orthorhombic EuBiW2O9 in #62 was studied in HSEsol, where its calculated minimum vertical gap between the valence and conduction bands equals 2.85 eV.
Within r2SCANh, orthorhombic Cs2HgSe2 in #55 is found to have a calculated band gap of 2.85 eV. Measurements on it find a band gap of 2.9 eV (powder, diffuse reflectance).
YAG (Y3Al5O12) in Ia-3d was studied in HSE06, where its low-frequency dielectric constant equals 11.2. In experiments on it, the static permittivity is 10.6 (garnet).
rocksalt barium monoselenide in #225 was studied in BLYP, where its low-frequency dielectric constant equals 14.9. In experiments on it, the static permittivity is 10.7.